Computed values

## ReSnS4 (Cm, no. 8)
SCAN+rVV10 results
volume: 20.3 Å³/atom

## TiAl3-type Pd3Ta, uniaxial [100] strain of +2.4%
r2SCAN results
volume: 15.3 Å³/atom
experiment: unstrained Pd3Ta (I4/mmm): volume 15.01 Å³/atom (diffraction)

## Y2NS (P6_3/mmc, no. 194)
PET-OMat-S (machine-learned potential) results
remark: without LO-TO splitting
highest zone-center phonon: 376 cm-1

## Mn3BeS4 (Cm, no. 8)
HSE06 results
formation energy: -1.13 eV/atom

## Ca4PAsBr2 (P2/m, no. 10)
PET-OMAD-S (machine-learned potential) results
formation energy: -1.63 eV/atom

## Cs2RbKCl2F2 (P2/m)
PET-MAD-S 1.6+D3(BJ) (machine-learned potential) results
formation energy: -2.51 eV/atom

## Ca2HfZr3Ir4 (C222)
r2SCAN results
density of states within about 0.4 eV of the Fermi level: 0.623 states/eV per atom
highest zone-centre vibration of the computed cell: 262.3 cm⁻¹
energy of mixing from CaHf2Ir2 and CaZr2Ir2 in the I4/mmm structure: 0.802 meV/atom

## Ag3HF2 (P-3m1, no. 164)
r2SCAN results
density of states within about 0.2 eV of the Fermi level: 0.071 states/eV per atom

## Pd (R-3m, no. 166)
MACE-MPA-0 (machine-learned potential) results
energy relative to the fcc structure: 12.15 meV/atom

## PbTe (P6_3/mmc, no. 194), uniaxial [11-20] strain of -0.8%
LDA results
volume: 33.1 Å³/atom
experiment: unstrained PbTe (Fm-3m): volume 33.73 Å³/atom (diffraction)

## trigonal Se (P3121), -0.75% uniaxial strain along [1-100]
r2SCAN+D3(BJ) results
remark: doubtful: it relaxed to a cell whose proportions differ from the given one's by over 8%
energy relative to the unstrained cell: 0.051 meV/atom
uniaxial stress, positive in tension: -0.085 GPa

## Bi2Pd8PtNi (C2/m, no. 12), P = 4.5 GPa
LDA results
density of states within about 0.4 eV of the Fermi level: 0.878 states/eV per atom

## PtV7 (I4/mmm, no. 139)
PBEsol results
density of states within about 0.2 eV of the Fermi level: 0.718 states/eV per atom
shear modulus (Hill average): 85.49 GPa
Young's modulus (Hill average): 227.2 GPa
elastic constant C11: 322.8 GPa
elastic constant C12: 189.7 GPa
elastic constant C13: 150.0 GPa

## InSb3STe2Se3 (Cm, no. 8)
optB88-vdW results
remark: doubtful: it includes the strain energy of another functional's geometry
formation energy: -0.27 eV/atom

## MgSrNBr (R-3m, no. 166)
r2SCAN+D3(BJ) results
electron effective mass: 0.25 m_e

## ordered AgBr0.2I0.8 (I4/mmm, no. 139), (110) biaxial strain, ε = +2%
r2SCAN results
strain normal to the (110) plane: -1.927 %

## RhPdCuAl (F-43m)
WC results
volume: 13.2 Å³/atom

## NiIr2Ti3Si3 (P-62m, no. 189)
optPBE-vdW results
formation energy: -0.72 eV/atom

## RhCr (Pmma, no. 51), P = 4 GPa
SevenNet-l3i5 (machine-learned potential) results
volume: 12.9 Å³/atom

## PtSiS3 (C2/m, no. 12)
r2SCAN+rVV10 results
electron effective mass: 0.56 m_e

## V6Sn2O (Fm-3m)
PET-OMat-S (machine-learned potential) results
remark: doubtful: the cell is unstable against strain in DFT
longitudinal speed of sound in a polycrystal: 5.206 km/s
transverse speed of sound in a polycrystal: 2.827 km/s
elastic Debye temperature: 366.6 K

## YCuTe2 (Cm)
HSE12 results
volume: 28.6 Å³/atom

## Cr3Si-type AlMo3
r2SCAN results
remark: without LO-TO splitting
highest zone-center phonon: 353 cm-1

## VAg2PO6 (C2/m, no. 12), P = 4 GPa
r2SCAN results
remark: without LO-TO splitting
highest zone-center phonon: 1085 cm-1